First-principles data

crystal, symmetry, theory, spin moment at the Fe site [μB], experiment
tetragonal FeO4Sb2, P4_2/mbc, LAK, 3.46, "ordered moment = 3.8 μB (for Fe, roughly, at 4.2 K, by neutron diffraction, on a powder)"
triclinic iron pyroborate, P-1, PBE, 3.36, -